DFT results

Crystal & Symmetry & System & Functional & Remark & Result & lab value \\
\hline
hexagonal BiCu$_2$Sb & P-6m2, #187 & - & PBE & - & lattice constant a 4.310 Å; lattice constant c 5.167 Å; density 9.149 g/cm³; mean distance to the nearest neighbour 2.655 Å; shortest distance from Sb to its first shell of neighbours 2.786 Å; longest distance from Sb to its first shell of neighbours 2.786 Å & - \\
tetragonal BaO$_6$SrZr$_2$ & P4/mmm, #123 & ε_[100] = +0.75%, uniaxial & r2SCAN & - & calculated band gap 3.75 eV & - \\
trigonal Al$_4$C$_4$Ti & P-3m1, #164 & fixed Al$_4$ZrC$_4$ cell & PBEsol & - & density of states within about 0.4 eV of the Fermi level 0.149 states/eV per atom & - \\
Cd2SSe & Cm & - & LDA & - & electron effective mass 0.08 electron masses & - \\
NiPt & P-6m2 & - & PBEsol & - & formation energy -0.01 eV per atom & NiPt (P4/mmm): formation enthalpy = -19 kJ/mol (298 K, calorimetry) \\
monoclinic Ag$_3$In$_3$SbSn & Pm, #6 & +2.4% biaxial strain in (010), no Poisson relaxation & r2SCAN & - & density of states within about 0.2 eV of the Fermi level 0.368 states/eV per atom; energy relative to the unstrained cell 9.460 meV/atom; mean in-plane stress, positive in tension 2.402 GPa & - \\
K2PbNiAs2 & Cmce & - & PBE & - & lattice constant a 13.23 Å; lattice constant b 14.95 Å; lattice constant c 6.908 Å & - \\
cubic AlF$_3$ & Pm-3m, #221 & (001) plane strained biaxially by +1% & PBEsol & doubtful & hole mass (harmonic mean over directions) 2.295 m_e & - \\
Na2BaMgPNO8 & P3 & +2.4% uniaxial strain along [11-20] & rev-vdW-DF2 & doubtful & hole mass (harmonic mean over directions) 3.402 m_e & - \\
orthorhombic Cd$_3$S$_2$Se$_2$Zn & Cmm2, #35 & - & HSE06@PBE & - & calculated smallest direct gap 1.817 eV & - \\
Li2CoMn3O8 & R-3m & - & r2SCAN & doubtful & density of states within about 0.4 eV of the Fermi level 0.255 states/eV per atom; spin polarisation near the Fermi level -72.42 % & - \\
monoclinic Se$_4$SnZr & P2/m, #10 & - & PBE+D3(BJ) & - & formation energy -0.79 eV per atom & - \\